In experiments on NbNO (P21/c), the volume is 10.65 Å³/atom (diffraction). At the DFT-PBEsol level, tetragonal NbNO (I41md) shows an average volume per atom of 13 Å³/atom.
According to DFT-PBEsol, CdHgSe2 (P3m1) has an average volume per atom of 29 Å³/atom.